formula, symmetry, system, theory, remark, result, experimental value
Rb, "Im-3m, No. 229", -, SevenNet-0 (machine-learned potential), doubtful: the result may have an error that comes from the set-up or the analysis, elastic constant C11 0.00 GPa; elastic constant C12 0.00 GPa; elastic constant C44 0.00 GPa, "C11 = 2.89 GPa (single crystal, 298 K), C12 = 2.44 GPa (bcc), C44 = 1.71 GPa (cubic, single crystal, 170 K)"
CaMoSe2Cl, "I-4m2, No. 119", -, optB88-vdW, -, density of states within about 0.2 eV of the Fermi level 0.570 states/eV per atom, -
BaAgAs, P63/mmc, +1.5% biaxial strain in the (10-10) plane, DFT-r2SCAN, -, volume 28 Å³/atom, unstrained BaAgAs (P63/mmc): volume = 27.32 Å³/atom (diffraction)
Cd3Cu2MgO6, "P4mm, No. 99", -, rVV10, -, density of states within about 0.4 eV of the Fermi level 0.311 states/eV per atom, -
Ge4C, C2/m, -, DFT (LDA), -, volume 17 Å³/atom, -
Pb4S2SeTe, P2/m, -1.5% biaxial strain in the (001) plane, optB88-vdW, -, theoretical smallest direct gap 0.341 eV, -
WS3, P6/mmm, -, DFT-PBEsol, -, energy of formation -0.1 eV/atom, -
TiMoAl4, "Amm2, No. 38", -, DFT-PBE, -, volume 16 Å³/atom, -
Ba3HfTi2O9, "Pmm2, No. 25", +1.2% biaxial strain parallel to (100), PET-OMat-S (machine-learned potential), -, "energy relative to the unstrained cell 2.871 meV/atom; mean in-plane stress, positive in tension 2.694 GPa", -
RuNiAl2, "P4/mmm, No. 123", +3% biaxial strain parallel to (001), DFT-PBEsol, without LO-TO splitting, top optical phonon 404 cm-1, -
hexagonal La2O3, "P-3m1, No. 164", -, DFT-PBE, -, lowest optical phonon at the zone centre (negative if imaginary) 97.67 cm⁻¹; mean electronic relative permittivity 4.754, electronic permittivity = 4 (from refractive index squared)
LaAl2Ge2, "P-3m1, No. 164", -, DFT (LDA), -, density of states within about 0.2 eV of the Fermi level 0.369 states/eV per atom, -
VNbO4, "Pc, No. 7", -, DFT-PBEsol, -, volume 11 Å³/atom, -
MgSnO2, "P4/nmm, No. 129", -, DFT (LDA), -, mean electron mass 0.39 m_e, -
ScMn6Sn6, "P6/mmm, No. 191", -, DFT-r2SCAN, -, net moment 1.3 μB/atom, -
Zn3Sb2, "Pn-3m, No. 224", -, DFT-PBE, -, energy of formation 0.3 eV/atom, "Zn3Sb2 (phase not stated): formation enthalpy = -30.5 kJ/mol, or -0.0632 eV/atom (298 K)"
InAl3B2N6, "Cm, No. 8", -, DFT-PBEsol, -, density 3.570 g/cm³; mean distance to the nearest neighbour 1.667 Å; lattice constant a 14.52 Å; lattice constant b 2.792 Å; lattice constant c 7.993 Å; β of the conventional cell 120.0 °, -
Bi2Sb4SeTe8, "Cm, No. 8", +1.5% biaxial strain parallel to (100), r²SCAN+D3(BJ), -, lattice constant a 22.15 Å; lattice constant b 4.356 Å; lattice constant c 11.60 Å; density 6.651 g/cm³; mean distance to the nearest neighbour 2.995 Å; shortest distance from Sb to its first shell of neighbours 2.736 Å, -
ordered Ta0.25Nb0.75N, "C2, No. 5", strained +0.75% in shear between [100] and [001], MACE-MPA-0 (machine-learned potential), -, energy relative to the unstrained cell 0.375 meV/atom; shear stress 1.476 GPa, -
AgInBi2O7, "I-4m2, No. 119", external pressure of 2.5 GPa, AM05, -, density of states within about 0.4 eV of the Fermi level 0.231 states/eV per atom, -
Pb2Si4C3Ge3, "P3m1, No. 156", -, rev-vdW-DF2, -, density of states within about 0.4 eV of the Fermi level 0.217 states/eV per atom, -
ordered Ga1.5In0.5O3, "R3, No. 146", -, PW91, doubtful: it includes the strain energy of another functional's geometry, energy of formation -1.8 eV/atom, -
Mo3Nb2VS12, -, "sheet, -1.5% biaxial strain in its plane", DFT-PBE, -, "density of states within about 0.2 eV of the Fermi level 0.523 states/eV per atom; energy relative to the unstrained cell 6.575 meV/atom; mean in-plane stress, positive in tension -2.290 N/m", -
1H-CaAlSi, -, "ε_biax = +1.5% in the (0001) plane, all other strains zero", MACE-MPA-0 (machine-learned potential), -, "energy relative to the unstrained cell 5.934 meV/atom; mean in-plane stress, positive in tension 2.696 GPa", -